Computed values

rhombohedral Zr₃Ge₃N₈ (space group R3̄m, No. 166) / PET-OMat-S (machine-learned potential) / C44 56.96 GPa / Poisson's ratio (Voigt–Reuss–Hill average) 0.338 / polycrystalline longitudinal sound velocity 6.703 km/s / polycrystalline transverse sound velocity 3.319 km/s / θ_D from the mean sound velocity 481.8 K
SrAgMnAs2 (space group I-4m2) / SevenNet-0 (machine-learned potential) / C44 9.32 GPa / Poisson's ratio (Voigt–Reuss–Hill average) 0.385 / polycrystalline longitudinal sound velocity 3.563 km/s / polycrystalline transverse sound velocity 1.541 km/s / θ_D from the mean sound velocity 182.7 K
cubic MoTi (space group Pm3̄m, No. 221), using the NbTi cell parameters / GGA-PBE / C44 2.33 GPa / Poisson's ratio (Voigt–Reuss–Hill average) 0.470 / polycrystalline longitudinal sound velocity 4.291 km/s / polycrystalline transverse sound velocity 1.025 km/s / θ_D from the mean sound velocity 134.2 K
B2 PdAl / DFT-LDA / C44 92.41 GPa / Poisson's ratio (Voigt–Reuss–Hill average) 0.359 / polycrystalline longitudinal sound velocity 5.682 km/s / polycrystalline transverse sound velocity 2.663 km/s / θ_D from the mean sound velocity 372.6 K
MgSiO3 (space group R32) / rigid-ion Morse (force field) / C44 46.13 GPa / Poisson's ratio (Voigt–Reuss–Hill average) 0.343 / polycrystalline longitudinal sound velocity 9.272 km/s / polycrystalline transverse sound velocity 4.531 km/s / θ_D from the mean sound velocity 725.8 K; vs experimental value: MgSiO3 (bridgmanite, Pnma): longitudinal speed of sound 10.94 km/s; MgSiO3 (enstatite, Pbca): Debye temperature 719 K; MgSiO3 (orthorhombic): Poisson's ratio 0.216 (single crystal, 298 K, Hill average from single-crystal elastic constants, Brillouin scattering); MgSiO3 (perovskite, Pnma): transverse speed of sound 6.53 km/s (298 K)
ZrSiC2 (space group P63mc) / SevenNet-0 (machine-learned potential) / C44 41.31 GPa / Poisson's ratio (Voigt–Reuss–Hill average) 0.349 / polycrystalline longitudinal sound velocity 7.726 km/s / polycrystalline transverse sound velocity 3.722 km/s / θ_D from the mean sound velocity 524.7 K
ScLuO3 (space group R-3c) / SevenNet-0+D3(BJ) (machine-learned potential) / C44 49.38 GPa
rhombohedral ordered Al₂CTe₀.₅Se₀.₅ (space group R3m, No. 160) / PET-OMAD-S (machine-learned potential) / C44 20.32 GPa / Poisson's ratio (Voigt–Reuss–Hill average) 0.284 / polycrystalline longitudinal sound velocity 5.542 km/s / polycrystalline transverse sound velocity 3.046 km/s / θ_D from the mean sound velocity 387.2 K
body-centered cubic niobium metal / MS2 / C44 11.77 GPa; vs experimental value: C44 28.4 GPa (single crystal, 298 K)
trigonal ordered In₀.₅Ga₀.₂₅Al₀.₂₅O (space group P3̄m1, No. 164) / GGA-PBE (remark: doubtful) / C44 45.58 GPa / Poisson's ratio (Voigt–Reuss–Hill average) 0.266 / polycrystalline longitudinal sound velocity 6.099 km/s / polycrystalline transverse sound velocity 3.443 km/s / θ_D from the mean sound velocity 488.4 K
rhombohedral AuAlSe₂ (space group R3m, No. 160) / PET-OMat-S (machine-learned potential) / C44 3.45 GPa / Poisson's ratio (Voigt–Reuss–Hill average) 0.359
tetragonal magnesia (space group P4₂/mnm, No. 136) / PET-MAD-S 1.6 (machine-learned potential) / C44 46.46 GPa
trigonal In₅GaN₆ (space group P31m, No. 157) / GGA-PBEsol / C44 53.05 GPa / Poisson's ratio (Voigt–Reuss–Hill average) 0.316 / empirically estimated Vickers hardness 9.045 GPa / polycrystalline longitudinal sound velocity 5.702 km/s / polycrystalline transverse sound velocity 2.958 km/s / θ_D from the mean sound velocity 402.3 K
cubic Ag₃Hg (space group Pm3̄m, No. 221) / GGA-PBEsol / C44 42.83 GPa / Poisson's ratio (Voigt–Reuss–Hill average) 0.382 / polycrystalline longitudinal sound velocity 3.451 km/s / polycrystalline transverse sound velocity 1.509 km/s / θ_D from the mean sound velocity 195.0 K
Sr2ScTaO6 (space group P4/mmm) / SevenNet-0 (machine-learned potential) / C44 62.85 GPa
AlB2As3 (space group P3m1) / GGA-PBEsol / C44 58.25 GPa / Poisson's ratio (Voigt–Reuss–Hill average) 0.220 / empirically estimated Vickers hardness 10.67 GPa / polycrystalline longitudinal sound velocity 6.554 km/s / polycrystalline transverse sound velocity 3.927 km/s / θ_D from the mean sound velocity 508.0 K
tetragonal PtPdGe (space group I4̄m2, No. 119) / PET-OMat-S (machine-learned potential) / C44 44.85 GPa / Poisson's ratio (Voigt–Reuss–Hill average) 0.384 / polycrystalline longitudinal sound velocity 4.121 km/s / polycrystalline transverse sound velocity 1.787 km/s / θ_D from the mean sound velocity 233.7 K
InGaSeTe (space group R3m) / DFT-LDA / C44 8.38 GPa
tetragonal NaYGe₂O₆ (space group P4/mmm, No. 123) / SevenNet-l3i5 (machine-learned potential) / C44 107.4 GPa / Poisson's ratio (Voigt–Reuss–Hill average) 0.258 / polycrystalline longitudinal sound velocity 7.548 km/s / polycrystalline transverse sound velocity 4.310 km/s / θ_D from the mean sound velocity 646.0 K
trigonal ordered Hg₀.₅Cd₀.₅S₀.₇₅Se₀.₂₅ (space group P3m1, No. 156) / PET-OMAD-S (machine-learned potential) / C44 12.09 GPa / Poisson's ratio (Voigt–Reuss–Hill average) 0.381 / polycrystalline longitudinal sound velocity 3.434 km/s / polycrystalline transverse sound velocity 1.507 km/s / θ_D from the mean sound velocity 171.3 K
fcc platinum / DFT-LDA / C44 84.14 GPa / Poisson's ratio (Voigt–Reuss–Hill average) 0.401 / polycrystalline longitudinal sound velocity 4.265 km/s / polycrystalline transverse sound velocity 1.736 km/s / θ_D from the mean sound velocity 238.8 K; vs experimental value: C44 76.5 GPa (single crystal, 300 K), Poisson's ratio 0.39 (298 K), longitudinal speed of sound 3.96 km/s (polycrystal, 293 K), transverse speed of sound 1681 m/s (polycrystal, 293 K), Debye temperature 230 K (approximate value)
tetragonal InGa₂Sb₂As (space group I4̄m2, No. 119) / PET-OMAD-S (machine-learned potential) / C44 29.16 GPa
rhombohedral MnPtO₃ (space group R3c, No. 161) / PET-OMat-S (machine-learned potential) / C44 78.90 GPa / Poisson's ratio (Voigt–Reuss–Hill average) 0.345 / polycrystalline longitudinal sound velocity 5.270 km/s / polycrystalline transverse sound velocity 2.563 km/s / θ_D from the mean sound velocity 379.7 K
rhombohedral YGa₄N₅ (space group R3̄m, No. 166) / SevenNet-0 (machine-learned potential) / C44 72.98 GPa / Poisson's ratio (Voigt–Reuss–Hill average) 0.356 / polycrystalline longitudinal sound velocity 6.929 km/s / polycrystalline transverse sound velocity 3.272 km/s / θ_D from the mean sound velocity 495.8 K